Computed values

1. GeSb2SeTe3, sheet, uniaxial strain εxx = -1%, x ∥ shortest lattice vector: PBE theoretical band-gap energy 0.6 eV
2. SbVSe4, sheet, uniaxial strain of +1.6% in the sheet plane, transverse to the shortest primitive vector, no Poisson relaxation: PBE magnetization M 0.1 μB per atom
3. NiO [F-43m]: PET-OMat-S (machine-learned potential) incompressibility 124 GPa; vs lab value: NiO (rocksalt, Fm-3m): bulk modulus 190 GPa
4. cubic FeNaCs2F6 [Fm-3m, cubic]: HSE06 theoretical band-gap energy 5.1 eV
5. zinc metaphosphate [C2/c, monoclinic], +2.25% [001]/[010] shear strain: PBE mean nearest-neighbour distance 1.584 Å, minimum distance from P to its nearest neighbors 1.493 Å, maximum first-shell bond length around phosphorus 1.617 Å
6. TiWO4 [I-4m2, tetragonal], 10 GPa: PBEsol unit-cell edge length a 3.864 Å, unit-cell parameter c 8.273 Å, density 7.951 g/cc, mean nearest-neighbour distance 1.932 Å, minimum distance from Ti to its nearest neighbors 1.932 Å, maximum first-shell bond length around titanium 2.062 Å
7. SnLiKN2 [P-4m2, tetragonal], ε_biax = +0.5% in the (100) plane: PBEsol (remark: without LO-TO splitting) maximum zone-center phonon frequency (no LO-TO splitting) 553 cm^-1
8. CuSn2CdO4 [Pm]: LDA Cu-site bond length averaged over the 4 nearest neighbours 1.917 Å
9. CoNi4Si10 [I4/m], -2% biaxial strain in the (001) plane: LDA theoretical band-gap energy 0.0 eV
10. MnMgTe2 [Cm, monoclinic]: WC max. atomic spin moment ms 4.028 Bohr magnetons
11. dihydrogen monoxide [P4_2nm, tetragonal], under uniaxial strain of +2.4% in the [001] direction: rev-vdW-DF2 CBM effective mass 0.45 m₀
12. GaInS3 [I4/mcm, tetragonal]: r2SCAN theoretical band-gap energy 0.0 eV; vs lab value: GaInS3 (P61): band gap 2.73 eV (imaging spectroscopic ellipsometry)